[GGA-PBEsol] hexagonal ScBiO3 (P6_3/mmc): ρ = 6.664 g/cm3, average nearest-neighbour interatomic distance = 2.226 Å, a-axis lattice constant = 3.686 Å, unit-cell parameter c = 12.79 Å, ⟨d⟩ from the Bi site to its 5 NNs = 2.216 Å
[GGA-PBEsol] GeSn5N8 (F-43m): ΔE_f = 0.06 eV/atom
[GGA-PBE] HfZrSiGeO8 (I-4m2), +3.6% biaxial strain in the (001) plane, other dimensions held (remark: doubtful): electron effective mass m* = 2.29 m₀
[GGA-PBE] trigonal ordered In0.25Ga0.25Al0.5N (P3m1), under biaxial strain of +1% in the (11-20) plane: directionally averaged hole effective mass (harmonic mean) = 0.711 m₀
[MACE-MPA-0 (machine-learned potential)] cubic Ca6AuSiN2 (Fm-3m): average volume per atom = 22.5 A^3/atom
[rev-vdW-DF2] hexagonal NbWS2Se2 (P-6m2): electronic DOS g(E_F) = 0.501 states/eV per atom
[GGA-PBEsol] hexagonal H4NF (P6_3mc): electron effective mass m* = 0.63 m₀
[GGA-PBEsol] trigonal LaYO3 (P3m1): ρ = 6.246 g/cm3, average nearest-neighbour interatomic distance = 2.309 Å, a-axis lattice constant = 3.782 Å, unit-cell parameter c = 5.919 Å, ⟨d⟩ from the Y site to its 4 NNs = 2.221 Å
[PBE+D3(BJ)] HgBr (I41/amd) (remark: doubtful): average volume per atom = 30.2 A^3/atom; vs observed: HgBr (I4/mmm): volume = 30.00 Å³/atom (diffraction)
[GGA-PBEsol] orthorhombic Li2BiNbO6 (Amm2), -3% uniaxial strain parallel to [010]: average volume per atom = 14.9 A^3/atom
[GGA-PBEsol] tetragonal ordered RbCaAs0.5Sb0.5 (P4mm), under biaxial strain of +1% in the (001) plane: average volume per atom = 37.4 A^3/atom
[GGA-PBEsol] tetragonal Sr2HfPbO6 (P4/mmm): stiffness matrix element C33 = 297.8 GPa, stiffness matrix element C44 = 61.80 GPa
[GGA-PBEsol] trigonal ordered Sn0.5Ge0.5TiO4 (P3), under 3 GPa pressure: average volume per atom = 19.2 A^3/atom
[GGA-PBE] TiW (Cmmm), +1% biaxial strain in the (010) plane: maximum first-shell bond length around tungsten = 2.774 Å, out-of-plane strain normal to (010) = -1.045 %
[GGA-PBE] Sr2RuNbO6 (P4/mmm): magnetization M = 0.05 μB/atom
[GGA-PBE] tetragonal ordered Cs0.5Na0.5PbI3 (P4/mmm): directionally averaged hole effective mass (harmonic mean) = 0.122 m₀
[MACE-MPA-0 (machine-learned potential)] La2ScTa (Pmm2): minimum optical phonon frequency ω_min at the Γ point (imaginary modes negative) = 25.46 cm-1
[r²SCAN] rhombohedral Zr3Te2S (R32) (remark: without LO-TO splitting): maximum zone-center phonon frequency (no LO-TO splitting) = 254 cm-1
[vdW-DF2] MnCoPtNi (Pmmm), +3% biaxial strain in the (001) plane: magnetization M = 1.61 μB/atom
[PBE+D3(BJ)] trigonal GeSSe (P3m1): ΔE_f = -0.24 eV/atom
[LDA] trigonal ordered W0.5Mo0.5O2 (P-3m1) (remark: doubtful: it includes the strain energy of another functional's geometry): ΔE_f = -2.34 eV/atom
[r²SCAN] hexagonal Zn3InPAs2 (P-6m2): ΔE_f = -0.13 eV/atom
[HSE06] VOCl, nanosheet: theoretical band gap = 2.47 eV
[r²SCAN] Y2OTe2 (P-6m2), -2% uniaxial strain along [0001]: average volume per atom = 27.4 A^3/atom
[vdW-DF-cx] orthorhombic In2GaSb3 (Imm2): minimum optical phonon frequency ω_min at the Γ point (imaginary modes negative) = 36.50 cm-1
[GGA-PBE] Cu4In7Sb (R3m): ΔE_f = -0.01 eV/atom
[GGA-PBEsol] NbVO5 (Cm), -3.6% biaxial strain in the (001) plane: electron effective mass m* = 1.67 m₀
[PBE+D3(BJ)] monoclinic HfPtS4 (P2/m) (remark: without LO-TO splitting): maximum zone-center phonon frequency (no LO-TO splitting) = 344 cm-1
[GGA-PBE] ThCr2Si2-type Ni2KSe2: ρ = 5.076 g/cm3, average nearest-neighbour interatomic distance = 2.590 Å, a-axis lattice constant = 3.962 Å, unit-cell parameter c = 13.10 Å, ⟨d⟩ from the K site to its 8 NNs = 3.413 Å; vs observed: a = 3.904, c = 13.443 Å (diffraction)
[LDA] La2Ag2Ge3O10 (I4/mmm): ΔE_f = -2.17 eV/atom
[WC] cubic KCuO (F-43m): ΔE_f = -0.23 eV/atom
[GGA-PBEsol] tetragonal TiNb2N3 (P4/mmm), +1.12% shear, axes [110] and [001]: average nearest-neighbour interatomic distance = 2.140 Å, maximum first-shell bond length around titanium = 2.166 Å